| formula | symmetry | case | method | remark | result | observed |
|---|---|---|---|---|---|---|
| Li2TlNbO4 | I-42m, no. 121 | - | GW (G0W0 from PBEsol) | - | computed bandgap 4.52 eV | - |
| ScTe2 | Immm, no. 71 | uniaxial strain ε = +0.5% along [010] | SevenNet-l3i5 (machine-learned potential) | - | energy difference ΔE with respect to the unstrained lattice 0.221 meV per atom; axial stress under uniaxial loading (tensile positive) 0.512 GPa | - |
| ordered CuSn0.5Ge0.5O3 | Pmm2, no. 25 | biaxial ε∥ = -1.5%, (001) plane | r²SCAN+D3(BJ) | - | lattice constant a 3.031 Å; b lattice parameter 7.662 Å; c 5.016 Å; ρ 5.909 g/cm^3; nearest-neighbor distance averaged over all atoms 1.876 Å; shortest Sn–neighbor distance in the first coordination shell 1.952 Å | - |
| Hf5Ru3 | P4/mmm, no. 123 | - | HISS | - | computed bandgap 0.00 eV | - |
| C7H5NO5 | P-1, no. 2 | - | rVV10 | doubtful: the cell isn't fully relaxed | average volume per atom 9.6 Å^3/atom | volume 9.91 Å³/atom (120 K, diffraction) |
| La2YIn3Se6 | C2/m, no. 12 | - | r2SCAN | - | directionally averaged hole effective mass (harmonic mean) 0.280 m0; Hill shear modulus 20.01 GPa; E_Hill 51.05 GPa; Poisson's ratio from the Hill-averaged bulk and shear moduli 0.276; polycrystalline longitudinal elastic wave velocity vl 3.484 km/s | - |
| ScPb2TaO6 | I4/m, no. 87 | - | PBEsol | - | average volume per atom 13.2 Å^3/atom | - |
| AgAuS2 | C2/m, no. 12 | biaxial ε∥ = +0.75%, (010) plane | r²SCAN+D3(BJ) | - | mean density of states in a window of roughly ±0.2 eV centred on EF 0.089 states/eV per atom; energy difference ΔE with respect to the unstrained lattice 0.431 meV per atom; mean in-plane stress σ∥ (positive = tensile) 0.530 GPa | - |